Simulation summary

| crystal | space group | system | method | remark | result | experiment |
|---|---|---|---|---|---|---|
| B1 SrS | - | - | r²SCAN0 | - | energy of formation -2.54 eV per atom | formation enthalpy -2.45 eV/atom (298 K, thermochemical tables) |
| perovskite KMgF3 | - | - | optB88-vdW | - | energy of formation -3.56 eV per atom | - |
| B2 RuGa | Pm-3m | - | revPBE | - | energy of formation -0.26 eV per atom | formation enthalpy -70.8 kJ/mol, or -0.3669 eV/atom (powder, high-temperature direct synthesis calorimetry) |
| cubic Cd4As2Br3 | Pa-3 | - | BLYP | - | volume 32.6 Å³ per atom | volume 27.95 Å³/atom (150 K, diffraction) |
| α-Bi2O2(SeO3) | - | - | PBE+D3 | - | lattice constant a 11.386 Å; lattice constant b 16.422 Å; lattice constant c 5.524 Å | a = 11.425, b = 16.244, c = 5.487 Å (293 K, diffraction, on the paper's own axes) |
| monoclinic KB3O5 | P21/c | - | r²SCANh | - | energy of formation -2.61 eV per atom | K2B6O10 (phase not stated): formation enthalpy -1107.4 kcal/mol (polycrystal, 298 K, solution calorimetry) |
| LiI | Fm-3m | - | PBE0 | - | volume 27.0 Å³ per atom | volume 27.00 Å³/atom (diffraction) |
| rutile TiO2 | - | - | B3LYP | - | bulk modulus 226 GPa | bulk modulus 210.6 GPa (rutile, 298 K, Reuss value from single-crystal elastic constants) |
| CeCu2Si2 | I4/mmm | - | HSE06 | - | lattice constant a 4.104 Å; lattice constant c 9.943 Å | a = 4.105, c = 9.933 Å (ThCr2Si2 type) |
| CuSO4·5H2O | P-1 | - | rVV10 | - | calculated band gap 0.90 eV | - |
| hcp Cd | P63/mmc | - | LAK | - | volume 25.2 Å³ per atom | volume 21.59 Å³/atom (diffraction) |
| cubic Tl2O3 | - | - | r²SCAN+rVV10 | - | energy of formation -0.84 eV per atom | formation enthalpy -390 kJ/mol (298 K, Kubaschewski thermochemical tables) |
| monoclinic BaGa2Ge2O8 | P21/c | - | r²SCAN+rVV10 | - | calculated least direct gap 4.06 eV | - |
| coloradoite (HgTe) | - | - | r²SCAN+rVV10 | without LO-TO splitting | top optical phonon 106 cm⁻¹ | HgTe (zinc blende, F-43m): highest zone-centre phonon 116 cm⁻¹ (film, 1.5 K, resonant Raman scattering) |
| tetragonal RhGa3 | P42/mnm | - | PBE | - | volume 17.9 Å³ per atom | RhGa3 (Cmc21): volume 15.56 Å³/atom (diffraction) |
| rhombohedral ScCl3 | R-3 | - | PET-OMat (a learned potential that was trained on PBE), at its own relaxed structure and not DFT's | - | volume 30.5 Å³ per atom | volume 26.11 Å³/atom (293 K, diffraction) |
| cubic Nb3Ir | Pm-3n | - | optB88-vdW | - | net moment 0.00 μB per atom | - |
| monoclinic K2FeGe3Se8 | P21 | - | rev-vdW-DF2 | - | lattice constant a 7.422 Å; lattice constant b 12.193 Å; lattice constant c 17.614 Å; cell angle β 96.61 degrees | - |
| orthorhombic LuNiC2 | Amm2 | - | r²SCAN0 | - | volume 11.4 Å³ per atom | - |
| cubic perovskite KMnF3 | - | - | r2SCAN | - | bulk modulus 70 GPa | bulk modulus 64.89 GPa (perovskite, single crystal, 298 K, adiabatic, ultrasonic pulse) |
| rock-salt LaN | Fm-3m | - | PBE+D3 | - | energy of formation -1.38 eV per atom | formation enthalpy -72 kcal/mol (NaCl type) |
| rhombohedral WCl6 | R-3 | - | BEEF-vdW, with its ensemble's spread | - | energy of formation -1.01 eV per atom | formation enthalpy -602.5 kJ/mol (298 K) |
| modified-fluorite RuO2 | - | - | HSE06+D3 | - | volume 9.3 Å³ per atom | RuO2 (P42/mnm): volume 10.45 Å³/atom (diffraction) |
| A15 V3Sn | - | - | optB88-vdW | - | lattice constant a 4.947 Å | a = 4.94 Å (powder) |
| chalcopyrite CdGeP2 | I-42d | - | OFR2 | - | volume 22.2 Å³ per atom | volume 22.15 Å³/atom (diffraction) |
| ZrSnS3 | Pnma | - | rVV10 | - | lattice constant a 9.359 Å; lattice constant b 3.783 Å; lattice constant c 13.842 Å | a = 9.188, b = 3.717, c = 13.839 Å (diffraction, on the paper's own axes) |
| monoclinic Li2MoO3(TeO3) | P21/c | - | PBEsol | - | volume 12.0 Å³ per atom | volume 12.17 Å³/atom (293 K, diffraction) |
| cubic Pd2ZrGa | Fm-3m | - | optB88-vdW | - | lattice constant a 6.454 Å | a = 6.375 Å (polycrystal, powder XRD) |
| MgO | Fm-3m | - | r2SCAN | - | highest phonon at Γ with LO-TO splitting 719 cm⁻¹; LO phonon at Γ 719 cm⁻¹ | zone-centre LO phonon 730 cm⁻¹ (NaCl type, infrared reflectivity oscillator fit) |
| monoclinic WO2 | P21/c | - | LAK | - | spin moment of W 0.23 μB | - |
| monoclinic KLuW2O8 | - | - | PBEsol | - | energy of formation -2.60 eV per atom | - |
| scheelite-type NaIO4 | - | r2SCAN-D4 optimized structure | r2SCAN | of the electrons alone, at long wavelengths | refractive index 1.74; birefringence 0.0492 | refractive index 1.743 (H0_4, tetragonal, at 589 nm, along c) |